Simulation summary

Calculations on CsSbS2 (P21/c) with r²SCAN+rVV10 yield an a of 7.539 angstrom, a unit cell dimension b of 9.802 angstrom, a unit-cell edge length c of 7.121 angstrom and a lattice parameter β of 102.32 °. In experiments on CsSbS2 (P21/c), a = 7.715, c = 7.059 Å (structure determination, on the paper's own axes).
With PBE+D3, we obtain for jacobsite (manganous ferrite) (remark: D3 may have made this false) a polycrystalline shear modulus G of 48.5 GPa, an effective isotropic Young modulus Y of 132 GPa, a Poisson's ratio of a randomly oriented polycrystal of 0.360, a stiffness matrix element C11 of 200 GPa, a stiffness matrix element C12 of 136 GPa and a stiffness matrix element C13 of 136 GPa.
Calculations on Cs2Hg6S7 (P42nm) with r²SCAN+rVV10 yield a computed lowest direct bandgap of 0.97 eV. As measured, Cs2Hg6S7 (P42nm) has a band gap of 1.63 eV (single crystal, direct, undoped).
Calculations on Gd(NO3)(OH)2 (P21) with r²SCAN yield a computed band gap of 4.11 eV.
Calculations on orpiment (arsenious sulfide) (lattice parameters and atomic positions from r2SCAN+rVV10) with r²SCAN0 yield a computed lowest direct bandgap of 3.81 eV. Experimentally, As2S3 (phase not stated) has a smallest direct gap of 2.9 eV (single crystal, 10 K, strong direct-transition edge, optical absorption).
Calculations on AsSeI (P21/c) with HSE (remark: it relaxed far from the starting structure) yield an E_form of -0.18 eV atom⁻¹.
With r²SCAN+D4, we obtain for covellite CuS (P63/mmc) an E_form of -0.28 eV atom⁻¹. Experiment gives it a formation enthalpy of -53.1 kJ/mol, or -0.275 eV/atom (covellite, 298.15 K).
With vdW-DF3-opt2, we obtain for IrGe (Pnma) an E_form of -0.28 eV atom⁻¹. Measurements on IrGe (Pnma) find a formation enthalpy of -66.21 kJ/mol (direct synthesis calorimetry).
Calculations on Fe2Ge3 (P-4c2) with RPBE yield an atomic volume of 14.2 Å³/atom.
Calculations on Be2(BO3)(OH) (Pbca) with HSEsol yield an E_form of -2.53 eV atom⁻¹.
With r²SCANh, we obtain for spinel zinc manganese oxide an atomic volume of 10.7 Å³/atom. In experiments on it, the volume is 10.80 Å³/atom (diffraction).
Calculations on alpha-scandium with r²SCAN yield a polycrystalline shear modulus G of 37.2 GPa, an effective isotropic Young modulus Y of 91.6 GPa, a Poisson's ratio of a randomly oriented polycrystal of 0.233, a stiffness matrix element C11 of 109 GPa, a stiffness matrix element C12 of 43.4 GPa and a stiffness matrix element C13 of 21.4 GPa. Experimentally, it has a shear modulus of 29.1 GPa (CRC handbook value), a Young's modulus of 77.6 GPa (single crystal, Hill average of measured single-crystal constants), a Poisson's ratio of 0.279 (hcp, α, 298 K), a C11 of 98.6 GPa (single crystal, 300 K), a C12 of 45.7 GPa (hcp, single crystal, 298 K) and a C13 of 29.5 GPa (single crystal, 300 K).
With B3LYP, we obtain for Pd2In3 (P-3m1) an E_form of -0.57 eV atom⁻¹. Experimentally, it has a formation enthalpy of -285 kJ/mol, or -0.5908 eV/atom (300 K, high-temperature direct drop calorimetry).
With r²SCAN, we obtain for antifluorite diberyllium carbide an atomic volume of 6.8 Å³/atom. In the lab, it shows a volume of 6.77 Å³/atom (diffraction).
Calculations on A15 Nb3Pb with OFR2 yield a net spin moment of 0.00 μB per atom.
With AM05, we obtain for full-Heusler Pd2HfGa an a of 6.331 angstrom.